Crystal; Symmetry; System; Theory; Remark; Result; measured
SrPb; Cmcm; -; DFT-PBE; -; cell volume per atom 37.4 Å^3/atom; volume 35.66 Å³/atom (diffraction)
hcp Al(20-21) surface; -; -; DFT-r2SCAN; -; specific surface energy 0.93 J m⁻²; Al (fcc, Fm-3m): mean surface energy 1.169 J/m² (polycrystal, ultrasonic measurement)
CsY2Ga6; P6/mmm; (0001) surface; DFT-PBE; -; specific surface energy 0.26 J m⁻²; -
orthorhombic PtRhLa2H(111) surface; Amm2, orthorhombic; -; r²SCAN+rVV10; -; specific surface energy 1.05 J m⁻²; -
BiNpO; P4/nmm; -; DFT-r2SCAN; -; calculated energy gap 0.00 eV; -
tetragonal Al2PtIr4Zr; P4/mmm, tetragonal; -; DFT-r2SCAN; -; E_f -0.92 eV/atom; -
InAs–GaAs alloy (47% GaAs) doped with Zn to 10^18.5 cm⁻³, grown at 850 °C, anion share 0.6 and a hydrogen partial pressure of 10^−1 bar, with a post-growth anneal at 400 °C; -; -; HSE (33% exact exchange) defect and phase energies with PBEsol corrections in mass action; in holes, at the solubility limit; log10 of the doping limit per cubic centimeter 19.90; -
CaBe2Ge2-type Pt2LaGe2; -; -; DFT-r2SCAN; -; E_f -1.03 eV/atom; -
Li2PtSi3; P63/mmc; -; DFT-r2SCAN; -; E_f -0.53 eV/atom; -
La2OsSiAs; P4/nmm; (001) surface; DFT-r2SCAN; -; electron work function 2.20 eV; -
monoclinic InPbCl7; C2/m, monoclinic; -; DFT-HSE06; -; calculated energy gap 2.55 eV; -
β-LiPb; Pm-3m; -; DFT-r2SCAN; -; "density 8.01 g/cm³; E_hull (compound itself excluded from the hull) -27 meV per atom; cohesion energy 2.52 eV/atom; D(EF) 0.32 per eV per atom"; -
hexagonal PbPt2Cs; P63/mmc, hexagonal; -; r²SCAN+rVV10; -; net spin moment 0.00 Bohr magnetons per atom; -
rhombohedral SnZrBr6; R-3, rhombohedral; -; DFT-HSE06; -; calculated energy gap 2.40 eV; -
tetragonal Ru3Sc2Ca2H2(001) surface; I4/mmm, tetragonal; -; DFT-r2SCAN; -; specific surface energy 0.27 J m⁻²; -
Rh2(fumarate)(terephthalate)(dabco); -; -; our DFT code (PBE-D4); -; "host–guest binding energy for CF4 21.9 kJ/mol; host–guest binding energy for NF3 16.9 kJ/mol; density 1.03 g/cm³; limiting pore diameter 5.6 Å"; -
Sb solute in (001)-oriented Si (−4% strain) in contact with Al at Δμ = −0.215 eV; -; -; VASP (PBE); -; "surface energy γ 1.14 J m⁻²; potential for clearing -0.403 eV; distance to the nearest phase boundary 0.19 eV; segregation energy E_seg -2.15 eV"; -
cubic AuRbF6; Pa-3, cubic; NM calculation; DFT-r2SCAN; -; E_f -1.69 eV/atom; -
rhombohedral PbK4F6; R-3c, rhombohedral; compare: mixture; DFT-PBEsol; -; "volume V from the PBE functional revised for solids (PBEsol) 19.46 Å^3/atom; energy of formation ΔEf (GGA-PBEsol) -2.566 eV/atom"; -
CuI, doped with 10^15.1 cm⁻³ Li and 10^15 cm⁻³ Cd, grown at 100 °C with anion share 0.85; -; -; HSE (33% exact exchange) defect energies with mass action; -; "base-10 logarithm of the hole concentration per cm³ 20.09; log10 concentration at the solubility limit (at./cm³) 19.69; dopant chemical potential relative to saturation -0.0653 eV"; -
orthorhombic Nb2O4BrCl(010) surface; Pmn21, orthorhombic; -; HSE06, with the vacuum from r²SCAN; -; "ionization potential from the HSE06 hybrid functional 8.33 eV; electron affinity χ calculated with HSE06 5.48 eV"; -
tetragonal IrRu3Ca2Si4; P42/mcm, tetragonal; -; DFT-r2SCAN; -; E_f -0.86 eV/atom; -
L10 AuAg; -; -; DFT-r2SCAN; -; "density 14.57 g/cm³; E_hull (compound itself excluded from the hull) -8 meV per atom; cohesion energy 3.21 eV/atom; D(EF) 0.26 per eV per atom"; -
Al2O3: α-Al2O3 with 4 N added and 2 O removed, in charge state −2, structure 07de19; -; -; our DFT code (PBEsol); -; ΔE vs. initial structure -0.71 eV; -
Rh3Ag/Rh(111), 100 °C; -; -; VASP (RPBE); -; "d-band center εd -1.60 eV; energy of the most favorable exchange with the second layer 0.83 eV; C–O stretch frequency of on-top CO 2021 cm-1; temperature at which desorption occurs 475 K; adsorbed CO coverage 0.50 ML"; -
Pd8Ag2As; P4/mmm; -; DFT-r2SCAN; -; net spin moment 0.00 Bohr magnetons per atom; -
tetragonal Sn3PdBa(101) surface; I4mm, tetragonal; -; r²SCAN+rVV10; -; specific surface energy 0.89 J m⁻²; -
orthorhombic Ru2EuC2(111) surface; Fddd, orthorhombic; -; RPBE; -; "adsorption energy of atomic carbon at the GGA-RPBE level 2.36 eV; adsorption energy of atomic oxygen at the GGA-RPBE level -0.46 eV; RPBE adsorption energy difference E_ads(C) − E_ads(O) 2.82 eV"; -
CuInS2:Cd (N_Cd = 10^18.5 cm⁻³, T_growth = 500 °C, anion share = 1, Cu share = 1); -; -; VASP (PBEsol); -; "base-10 logarithm of the hole concentration per cm³ 20.21; log10 of the compensating charge concentration in cm⁻³ 16.12; dopant chemical potential relative to saturation -0.219 eV"; -
GaSb-based alloy (AlSb fraction: 33%, dopant: Ge, doping level: 10^19.6/cm³, growth temp.: 700 °C, anion share: 0); -; -; VASP (PBEsol with hybrid band edges); -; "base-10 logarithm of the hole concentration per cm³ 19.58; log10 concentration at the solubility limit (at./cm³) 20.31; dopant chemical potential relative to saturation -0.235 eV"; -
trigonal UBiLaO6; P3m1, trigonal; -; DFT-r2SCAN; -; net spin moment 0.00 Bohr magnetons per atom; -
triclinic Al4Ni5Si6H; P1, triclinic; NM calculation; DFT-r2SCAN; -; "density 4.61 g/cm³; cohesion energy 4.68 eV/atom; D(EF) 0.184 per eV per atom"; -